With PET-OMAD-S (machine-learned potential), we obtain for Ge3Si3N8 (space group Pm, No. 6) (+0.8% biaxial strain parallel to (001)) a strain energy Es of 1.699 meV/atom and an average in-plane stress (σxx + σyy)/2 (tensile > 0) of 2.973 GPa.
With rigid-ion Morse (force field), we obtain for Sn2GeSiO8 (space group I-4, No. 82) (+1.6% (110) biaxial strain, out-of-plane dimension fixed) a strain energy Es of 5.138 meV/atom and an average in-plane stress (σxx + σyy)/2 (tensile > 0) of 4.607 GPa.
Calculations on Hf5Zr2C7 (space group I4/mmm, No. 139) (-3% biaxial strain parallel to (001)) with PET-OMAD-S (machine-learned potential) yield a strain energy Es of 42.88 meV/atom and an average in-plane stress (σxx + σyy)/2 (tensile > 0) of -20.34 GPa.
With PBE, we obtain for a sheet of WMoTe4 (+6% uniaxial strain along a shortest lattice vector, other dimensions held) a valence band maximum below the vacuum level of 4.92 eV.
With PBE+D3(BJ), we obtain for Nb2WMoSe8 (space group Imm2, No. 44) (+3% (010) biaxial strain, out-of-plane dimension fixed) an average nearest-neighbor distance of 2.584 Å, a shortest W nearest-neighbour distance of 2.562 Å and a maximum first-shell W–neighbour separation r_max of 2.570 Å.
Calculations on In2GaNSb2 (space group P3m1, No. 156) with PBE yield an incompressibility of 48 GPa.
With MACE-MPA-0 (machine-learned potential), we obtain for SnCdSe2 (space group R-3m) a formation energy of -0.46 eV per atom.
With LDA, we obtain for GeTiO4 (space group Cmmm) a calculated smallest direct gap of 1.218 eV.
Calculations on CrTaSe2Te2 (space group P-6m2, No. 187) with r2SCAN (remark: not the ground state) yield a magnetic moment per atom of 0.35 μB per atom.
Calculations on α-quartz silica (space group P3_221, No. 154) (+1% biaxial strain parallel to (0001)) with PBE yield a calculated smallest direct gap of 6.117 eV. Measurements on unstrained SiO2 (P42/mnm) find an optical gap of 8.75 eV (single crystal, 290 K, optical absorption threshold).
With PBE+D3(BJ), we obtain for WMo3S8 (space group Cm) (-1% uniaxial strain along [010]) a volume of 17.1 Å³/atom.
With PBE+D3(BJ), we obtain for ice VIII (water) (space group I4_1/amd, No. 141) (sheared by +5.4% between the [110] and [001] axes) a calculated smallest direct gap of 5.629 eV. As measured, unstrained H2O (ice, P63/mmc) has an optical gap of 7.4 eV (ultraviolet absorption edge).
Calculations on α-lithium aluminate (+2% (0001) biaxial strain, out-of-plane dimension fixed) with PBE yield a strain energy Es of 8.941 meV/atom and an average in-plane stress (σxx + σyy)/2 (tensile > 0) of 8.812 GPa.
Calculations on a freestanding sheet of bismuth tellurochloride (BiTeCl) (uniaxial ε = +1.6% along the shortest lattice translation) with PBEsol (remark: doubtful) yield a CBM depth below vacuum of 4.18 eV.
Calculations on ScYAl2O6 (space group R3, No. 146) with MACE-MPA-0 (machine-learned potential) (remark: without LO-TO splitting) yield a highest-frequency Γ mode without LO–TO splitting of 675 cm^-1.
With PBE, we obtain for sinoite (disilicon dinitride oxide) (sheared by +4.5% between the [001] and [100] axes) a strain energy Es of 4.550 meV/atom and a shear stress of 2.662 GPa.
With PBE, we obtain for ZnMnTe2 (space group R3m, No. 160) (remark: not the ground state) a volume of 30.8 Å³/atom.
Calculations on Mn5FeSn2 (space group Amm2, No. 38) (constrained to the Mn5FeGe2 lattice) with PBEsol yield a N(E) within ~0.2 eV of EF of 0.824 states/eV per atom, a DOS spin polarization near EF of 38.33 % and a largest on-site spin moment of 1.521 Bohr magnetons.
With PBEsol, we obtain for NbTi3O8 (space group Cmmm, No. 65) (remark: doubtful) a N(E) within ~0.4 eV of EF of 0.356 states/eV per atom.
Calculations on yttrium oxide (Y2O3) (space group P2_1/m, No. 11) (+1.5% biaxial strain parallel to (010)) with PBEsol yield a hole effective mass mh* harmonically averaged over directions of 1.196 m₀, a strain energy Es of 6.119 meV/atom and an average in-plane stress (σxx + σyy)/2 (tensile > 0) of 4.908 GPa.
With PBE, we obtain for Ni4Hg3Sn3 (space group P2/m, No. 10) (-0.75% biaxial strain parallel to (001)) a maximum first-shell Ni–neighbour separation r_max of 3.005 Å and an εzz (z normal to the (001) plane) of 0.916 %.
With PBE, we obtain for Cd2AsCl (space group R-3m, No. 166) a volume of 24.6 Å³/atom.
Calculations on hexagonal close-packed cadmium (+2% biaxial strain parallel to (0001)) with AM05 (remark: doubtful) yield a mean Fermi velocity ⟨vF⟩ of 11.83 10⁵ m/s.
Calculations on Bi2TiAlO6 (space group R3) with SevenNet-l3i5 (machine-learned potential) yield a Hill shear modulus of 41.46 GPa, a Hill-averaged Young's modulus of 109.6 GPa, a C11 of 180.8 GPa, a C12 of 100.6 GPa, a C13 of 61.46 GPa and a C33 of 135.8 GPa.